Simulation summary

compound & space group & method & remark & result & measured \\
\hline
tetragonal Al1 Cu1 F7 Sn1 & P4/nmm & r²SCAN+rVV10 & - & maximum atomic magnetic moment μ$_{max}$ 0.69 Bohr magnetons; μ_0M_s 0.00 T; FM stabilisation energy against the most favourable competing order -138 meV per magnetic atom & - \\
triclinic Ga1 In1 Ni2 O5 & P$\bar{1}$ & r²SCAN+U & the magnetic order is undecided & maximum atomic magnetic moment μ$_{max}$ 1.70 Bohr magnetons; μ_0M_s 0.06 T; FM stabilisation energy against the most favourable competing order -23.7 meV per magnetic atom & - \\
monoclinic Fe4 Se5 V1 & P2$_1$/c & r²SCAN+rVV10 & the magnetic order is undecided & maximum atomic magnetic moment μ$_{max}$ 3.10 Bohr magnetons; μ_0M_s 0.00 T; abs(P(E$_F$)) 0.00 %; FM stabilisation energy against the most favourable competing order -231 meV per magnetic atom & - \\
monoclinic Ba2 Co2 O5 & P2$_1$ & r²SCANh & - & maximum atomic magnetic moment μ$_{max}$ 2.70 Bohr magnetons; μ_0M_s 0.00 T; FM stabilisation energy against the most favourable competing order -185 meV per magnetic atom & - \\
K4CaCr3F12 & R-3 & r²SCAN+rVV10 & - & maximum atomic magnetic moment μ$_{max}$ 3.09 Bohr magnetons; μ_0M_s 0.47 T; FM stabilisation energy against the most favourable competing order 5 meV per magnetic atom & - \\
rhombohedral O16 Ti3 V10 & R$\bar{3}$m & r²SCAN+U & - & maximum atomic magnetic moment μ$_{max}$ 2.16 Bohr magnetons; μ_0M_s 0.00 T; FM stabilisation energy against the most favourable competing order -240 meV per magnetic atom & - \\
cubic O2 Ta1 & Fm$\bar{3}$m & DFT (r2SCAN) & - & maximum atomic magnetic moment μ$_{max}$ 0.50 Bohr magnetons; μ_0M_s 0.38 T; abs(P(E$_F$)) 100 %; FM stabilisation energy against the most favourable competing order 11 meV per magnetic atom & - \\
PtSeO5 & P3 & r²SCAN+rVV10 & the magnetic order is undecided & maximum atomic magnetic moment μ$_{max}$ 0.57 Bohr magnetons; μ_0M_s 0.04 T; FM stabilisation energy against the most favourable competing order -15 meV per magnetic atom & - \\
rhombohedral Mg1 Mn1 O2 & R$\bar{3}$m & r²SCAN+U & - & maximum atomic magnetic moment μ$_{max}$ 4.24 Bohr magnetons; μ_0M_s 0.00 T; FM stabilisation energy against the most favourable competing order -43 meV per magnetic atom & - \\
orthorhombic Mn1 Rh4 W3 & Pmm2 & DFT (r2SCAN) & - & maximum atomic magnetic moment μ$_{max}$ 3.66 Bohr magnetons; μ_0M_s 0.00 T; abs(P(E$_F$)) 0.00 %; FM stabilisation energy against the most favourable competing order -184 meV per magnetic atom & - \\
triclinic Au5 B1 O4 & P1 & DFT (r2SCAN) & the magnetic order is undecided & maximum atomic magnetic moment μ$_{max}$ 0.11 Bohr magnetons; μ_0M_s 0.01 T; abs(P(E$_F$)) 9 %; FM stabilisation energy against the most favourable competing order 3 meV per magnetic atom & - \\
triclinic Cu1 Mo1 O6 Ti2 & P$\bar{1}$ & r²SCAN+U & - & maximum atomic magnetic moment μ$_{max}$ 1.22 Bohr magnetons; μ_0M_s 0.29 T; abs(P(E$_F$)) 100 %; FM stabilisation energy against the most favourable competing order 7 meV per magnetic atom & - \\
hexagonal Mo1 Ni1 O3 & P6$_3$22 & r²SCAN+U & - & maximum atomic magnetic moment μ$_{max}$ 1.62 Bohr magnetons; μ_0M_s 0.00 T; abs(P(E$_F$)) 100 %; FM stabilisation energy against the most favourable competing order -45 meV per magnetic atom & - \\
MnFeAl2 & I4/mmm & DFT (r2SCAN) & - & maximum atomic magnetic moment μ$_{max}$ 3.24 Bohr magnetons; μ_0M_s 0.00 T; abs(P(E$_F$)) 0.00 %; FM stabilisation energy against the most favourable competing order -28 meV per magnetic atom & MnFeAl2 (alloy, Pm-3m): saturation moment per atom = 0.4725 μB (5 K, vibrating sample magnetometry) \\
tetragonal Mo2 O4 Sr1 & P4/mmm & DFT (r2SCAN) & - & maximum atomic magnetic moment μ$_{max}$ 0.74 Bohr magnetons; μ_0M_s 0.00 T; abs(P(E$_F$)) 0.00 %; FM stabilisation energy against the most favourable competing order -51 meV per magnetic atom & - \\
monoclinic Cu3 P2 V1 & Cm & r²SCAN+rVV10 & the magnetic order is undecided & maximum atomic magnetic moment μ$_{max}$ 0.79 Bohr magnetons; μ_0M_s 0.01 T; abs(P(E$_F$)) 3 % & - \\
Cu15O12(AsO4)2 & P-1 & DFT (r2SCAN) & - & maximum atomic magnetic moment μ$_{max}$ 0.66 Bohr magnetons; μ_0M_s 0.00 T; FM stabilisation energy against the most favourable competing order -43.3 meV per magnetic atom & - \\
tetragonal F5 Pd1 V1 & P4$_2$/mnm & r²SCAN+U & - & maximum atomic magnetic moment μ$_{max}$ 1.45 Bohr magnetons; μ_0M_s 0.00 T; FM stabilisation energy against the most favourable competing order -65 meV per magnetic atom & - \\
orthorhombic Co3 Ga3 Zn1 & Pnma & DFT (r2SCAN) & - & maximum atomic magnetic moment μ$_{max}$ 0.96 Bohr magnetons; μ_0M_s 0.00 T; abs(P(E$_F$)) 0.00 %; FM stabilisation energy against the most favourable competing order -29 meV per magnetic atom & - \\
tetragonal O6 Ru2 Si1 & P$\bar{4}$2$_1$m & DFT (r2SCAN) & - & maximum atomic magnetic moment μ$_{max}$ 0.95 Bohr magnetons; μ_0M_s 0.00 T; abs(P(E$_F$)) 0.00 % & - \\
FeOs & P-6m2 & DFT (r2SCAN) & - & maximum atomic magnetic moment μ$_{max}$ 2.74 Bohr magnetons; μ_0M_s 0.00 T; abs(P(E$_F$)) 0.00 %; FM stabilisation energy against the most favourable competing order -259.3 meV per magnetic atom & - \\
monoclinic O6 Tc1 Ti2 & Pm & DFT (r2SCAN) & - & maximum atomic magnetic moment μ$_{max}$ 1.54 Bohr magnetons; μ_0M_s 0.00 T & - \\
monoclinic Nb2 O5 Sn1 & P2/c & r²SCAN+rVV10 & the magnetic order is undecided & maximum atomic magnetic moment μ$_{max}$ 0.33 Bohr magnetons; μ_0M_s 0.00 T; abs(P(E$_F$)) 0.00 %; FM stabilisation energy against the most favourable competing order 0.0 meV per magnetic atom & - \\
triclinic Cu2 O7 Sr2 Tc2 & P1 & r²SCAN+U & - & maximum atomic magnetic moment μ$_{max}$ 1.53 Bohr magnetons; μ_0M_s 0.00 T; FM stabilisation energy against the most favourable competing order -320 meV per magnetic atom & - \\